compound	symmetry	system	lab value	theory	theoretical band gap [eV]
TaNbIr6	P-6m2	+4.5% biaxial strain in the (0001) plane	-	DFT-LDA	0.00
Fe4IrPd3	P4/mmm	-	-	hybrid DFT (HSE06)	0.00
C2H7ClN4O4Te	P-1	-	-	HSE06+D3	3.29
Mg4GaSn5	P4/mmm	+3% uniaxial strain along [110]	-	DFT-LDA	0.00
Mg3CdSn2O6	P4mm	-	-	DFT (r2SCAN)	0.17
ZrMoSn2S8	C2/m	-1.2% uniaxial strain along [100]	-	GAM	0.00
H4CdO2F2	C2/m	on the lattice of H4NiO2F2	-	PBE0-1/3	7.73
CaTe	R-3m	-	CaTe (Fm-3m): optical gap 4.1 eV	HSE06+D3(BJ)	2.83
HfZrPtSe6	Cm	-	-	SCAN+rVV10	0.88
WAs2	C2/m	+2.4% biaxial strain in the (100) plane	-	TM	0.00
RbPbBi	P63mc	-	-	B3PW91	0.81
CuPtNi2Al2	Amm2	+1.6% uniaxial strain along [001]	-	hybrid DFT (HSE06)	0.00
In2AlP2As	P3m1	-1.6% biaxial strain in the (0001) plane	-	hybrid DFT (HSE06)	1.40
Sc2SSeTe	Pm	-	-	N12-SX	0.94
Mg4Zn3O7	R-3m	-1% biaxial strain in the (0001) plane	-	DFT (r2SCAN)	3.15
Mn3Fe2Co3	Pmm2	-	-	hybrid DFT (HSE06)	0.00